[r²SCAN] barium aluminum niobate (Ba2AlNbO6) [Fm-3m, #225]: formation energy from the elements = -3.23 eV per atom
[r²SCAN] KLiO [P4/nmm]: formation energy from the elements = -1.56 eV per atom
[r²SCAN] wurtzite gallium arsenide: atomic volume = 22.8 Å^3/atom [experiment: GaAs (F-43m): volume 22.59 Å³/atom (diffraction)]
[G0W0 from r2SCAN (with r2SCAN's spin-orbit coupling added)] monazite-type BiPO4 [P21/c]: calculated direct bandgap Eg,dir (G0W0 with SOC) = 5.43 eV, calculated minimum direct gap minus fundamental gap from G0W0 with spin-orbit coupling = 0.10 eV
[r2SCAN, against HSE06's band edges] KGaH2 [Pnma, #62], H vacancy: donor level below the CBM = 2.24 eV, acceptor level position above Ev = 1.18 eV, ionization energy of the deepest defect level, measured from the nearer band edge = 1.12 eV
[GGA-PBE] HCC–Si(NH)–Si–OCH3 dimers at −1% strain: destabilisation due to strain and steric congestion = 1.31 eV per dimer, ionisation potential = 3.29 eV
[VASP (PBE, half hole)] +1.5%-strained surface terminated by HS–Si–Si(CH2)–CH3 dimers: Si 2p core-level shift of the right atom = 0.06 eV
[r²SCAN] Ra5Sc4O11 [Cmce]: atomic volume = 17.2 Å^3/atom